Crystal	Symmetry	System	Method	Remark	Result	experimental value
CrNi3	R-3m	-3.6% biaxial strain in the (0001) plane	DFT (r2SCAN)	-	density of states within about 0.2 eV of the Fermi level 1.175 states/eV per atom; mean Fermi velocity 3.184 10⁵ m/s; spin polarisation near the Fermi level -41.15 %; largest spin moment on one atom 0.539 μB	-
InGaAlN$_3$	No. 156	+1.5% biaxial strain in the (11-20) plane, other dimensions held	HSE06@PBE	-	calculated smallest direct gap 2.435 eV	-
EuYRu4Al6	P6/mmm	+2.25% shear strain between [1-100] and [0001]	DFT (PBEsol)	-	mean distance to the nearest neighbour 2.621 Å; shortest distance from Eu to its first shell of neighbours 3.130 Å; longest distance from Eu to its first shell of neighbours 3.403 Å	-
GeSb2Se4	I-4m2	-	PET-OMAD-S (machine-learned potential)	doubtful: it includes the strain energy of another functional's geometry	energy of formation -0.13 eV/atom	-
Zr$_3$VN$_4$	No. 221	-	LAK	-	density of states within about 0.4 eV of the Fermi level 0.196 states/eV per atom; largest spin moment on one atom 2.227 μB	-
Cd$_3$SeTe$_2$	No. 8	Cm order with 44% unlike pairs	Stillinger-Weber (force field)	-	energy relative to the Cm order with 39% unlike pairs 1.835 meV/atom	-
Ti$_3$Se$_4$	No. 12	+1.5% shear strain between [001] and [010]	DFT (r2SCAN)	-	mean distance to the nearest neighbour 2.584 Å; shortest distance from Ti to its first shell of neighbours 2.544 Å; longest distance from Ti to its first shell of neighbours 2.734 Å	-
Sn4S5Se3	P3m1	on the lattice of Mo4S5Se3	optB88-vdW	-	density of states within about 0.4 eV of the Fermi level 0.512 states/eV per atom	-
TiWN$_2$	No. 166	-	WC	-	density of states within about 0.2 eV of the Fermi level 0.538 states/eV per atom; mean Fermi velocity 5.895 10⁵ m/s	-
PbSiP$_2$	No. 160	-	hybrid DFT (HSE06)	-	calculated band gap 0.69 eV	-
V$_3$Mo$_2$B	No. 213	-	DFT (PBE)	-	lattice constant a 6.830 Å	-
Pd$_3$Bi$_2$Se$_2$	No. 166	on the lattice of Pd3Bi2S2	DFT (PBEsol)	-	mean distance to the nearest neighbour 2.526 Å; mean distance from the Se site to its 3 nearest neighbours 2.408 Å	-
GaBSb$_2$	No. 156	-	DFT (PBEsol)	-	density of states within about 0.2 eV of the Fermi level 0.105 states/eV per atom	-
InBN$_2$	No. 122	-	HSE06@PBE	-	calculated band gap 2.83 eV	-
CaWO$_4$	No. 88	-	PET-OMAD-S+D3(BJ) (machine-learned potential)	-	volume 12.4 Å³/atom	volume = 13.03 Å³/atom (diffraction)
InAlS$_3$	No. 194	-	DFT (PBE)	-	mean electron mass 0.15 m_e	-
WTiO$_4$	No. 65	+3% uniaxial strain along [001], other dimensions held	LAK	-	density of states within about 0.2 eV of the Fermi level 0.656 states/eV per atom	-
MgLu$_2$O$_4$	No. 139	at 4.5 GPa	DFT (PBE)	-	volume 11.6 Å³/atom	-
zinc-blende InSb	F-43m	-	DFT-LDA	doubtful: it includes the strain energy of another functional's geometry	energy of formation -0.08 eV/atom	formation enthalpy = -30.5 kJ/mol (298.15 K)
ordered In$_{0.5}$Ga$_{0.5}$N	No. 156	-1.5% uniaxial strain along [11-20], other dimensions held	HSE06@PBE	-	calculated band gap 1.37 eV	In0.5Ga0.5N (alloy, wurtzite, P63mc): band gap = 1.75 eV (film, 295 K, optical absorption)
InNbC$_2$	No. 186	-	RPBE	-	hole mass (harmonic mean over directions) 0.708 m_e	-
TiAl$_3$O$_6$	No. 146	+1.5% biaxial strain in the (0001) plane	DFT (PBEsol)	-	lattice constant a 4.961 Å; lattice constant c 13.12 Å; density 4.005 g/cm³; mean distance to the nearest neighbour 1.902 Å; shortest distance from O to its first shell of neighbours 1.877 Å; longest distance from O to its first shell of neighbours 2.118 Å	-
Ba$_2$ScGaO$_4$F$_2$	No. 139	+1% biaxial strain in the (110) plane	MACE-MPA-0 (machine-learned potential)	-	volume 14.4 Å³/atom	-
LiFeAs$_2$O$_7$	No. 5	-	DFT (PBEsol)	-	largest spin moment on one atom 3.976 μB	ordered moment = 4.28 μB (for Fe, incommensurate spiral structure, neutron powder diffraction)
Ta2WMo3	Amm2	+6.75% shear strain between [001] and [100]	DFT (PBE)	-	density of states within about 0.2 eV of the Fermi level 0.525 states/eV per atom; energy relative to the unstrained cell 26.17 meV/atom; shear stress 7.439 GPa	-
Nb$_2$MoN$_3$	No. 187	at 4 GPa	DFT-LDA	-	lattice constant a 2.888 Å; lattice constant c 8.431 Å; density 8.831 g/cm³; mean distance to the nearest neighbour 2.174 Å; mean distance from the Mo site to its 6 nearest neighbours 2.158 Å	-
Tl$_2$FeF$_4$	No. 91	-	PBE+U	-	volume 20.2 Å³/atom	-
ordered AlP$_{0.5}$As$_{0.25}$Sb$_{0.25}$	No. 25	-3% biaxial strain in the (010) plane	DFT (PBEsol)	-	lattice constant a 3.904 Å; lattice constant b 8.240 Å; lattice constant c 5.511 Å; density 3.433 g/cm³; mean distance to the nearest neighbour 2.400 Å; shortest distance from Al to its first shell of neighbours 2.359 Å	-
SnGe3Se4	Pm	+0.75% biaxial strain in the (001) plane	rev-vdW-DF2	-	lattice constant a 4.454 Å; lattice constant b 3.989 Å; lattice constant c 11.12 Å; density 5.482 g/cm³; mean distance to the nearest neighbour 2.617 Å; shortest distance from Sn to its first shell of neighbours 2.795 Å	-
Ti$_3$Mo$_3$C$_4$Si$_2$	No. 164	-	SevenNet-l3i5 (machine-learned potential)	-	volume 12.1 Å³/atom	-
TaMn$_3$Zn$_4$	No. 65	-	PET-OMat-S (machine-learned potential)	-	volume 14.2 Å³/atom	-
ZrCl	No. 216	-	DFT (r2SCAN)	doubtful	mean Fermi velocity 3.296 10⁵ m/s	-